MgPbN2 [P3m1, no. 156], P = 12 GPa by MS2 => volume 14 Å³/atom
SrYIr4C4 [F222, no. 22], P = 6 GPa by GGA-PBEsol => volume 14 Å³/atom
K2BiSbO6 [Fm-3m, no. 225], P = 9 GPa by GGA-PBE => volume 13 Å³/atom
SnSi2O6 [C222, no. 21] by GGA-PBE => volume 17 Å³/atom
Zn7S4Se3 [R3m, no. 160] by Stillinger-Weber (force field) => volume 21 Å³/atom
RuRhAl2 [Fm-3m] by MACE-MPA-0 (machine-learned potential) => volume 14 Å³/atom
Ni5Al3 [Cmmm, no. 65] by GGA-PBEsol => volume 11 Å³/atom
Sr2ZrTiO6 [Pmm2, no. 25] by SevenNet-0 (machine-learned potential) => volume 14 Å³/atom
Co3SiO5 [Pmn2_1, no. 31] by PBE+U => volume 11 Å³/atom
PdSe2 [Pa-3], -2.4% uniaxial strain along [110] by PET-OMAD-S (machine-learned potential) => volume 19 Å³/atom; vs observed: unstrained PdSe2 (Pbca): volume 21.20 Å³/atom (diffraction)
CoCuMo2 [P4/mmm] by GGA-PBEsol => volume 13 Å³/atom
half-Heusler IrMnSb [F-43m], +1.5% biaxial strain in the (111) plane by MACE-MPA-0 (machine-learned potential) => volume 19 Å³/atom
Sn3Ge3Si4 [Imm2, no. 44], -1.5% biaxial strain parallel to (001) by GFN1-xTB (tight binding) => volume 25 Å³/atom
Si5C4Ge [I-4, no. 82] by PET-OMAD-S+D3(BJ) (machine-learned potential) => volume 12 Å³/atom
TiCo4Al8 [I4/mmm, no. 139] by GGA-PBE => volume 14 Å³/atom
Zr2TaNb2N5 [R3m, no. 160], -0.75% biaxial strain parallel to (0001) by PET-MAD-S 1.6 (machine-learned potential) => volume 11 Å³/atom
In3BN4 [P3m1, no. 156] by PET-OMat-S (machine-learned potential) => volume 14 Å³/atom
cubic Laves phase HfZn2 by GGA-PBEsol => volume 16 Å³/atom; vs observed: volume 16.34 Å³/atom (diffraction)
Au3Ag5 [Pm], -2% uniaxial strain along [100] by SevenNet-l3i5 (machine-learned potential) => volume 18 Å³/atom
B2NAs [P-6m2, no. 187] by DFT-LDA => volume 14 Å³/atom
orthorhombic Cu2GeSe3 [Imm2], +1% biaxial strain in the (001) plane by DFT-LDA => volume 21 Å³/atom; vs observed: unstrained Cu2GeSe3 (Cc): volume 21.48 Å³/atom (293 K, diffraction)
Ti2CrN3 [Immm], +0.8% biaxial strain in the (001) plane by SevenNet-0 (machine-learned potential) => volume 9 Å³/atom
TiMo2NiSi4 [Pm, no. 6] by GGA-PBE => volume 14 Å³/atom
HgMgTe2 [P63mc] by GGA-PBE => volume 36 Å³/atom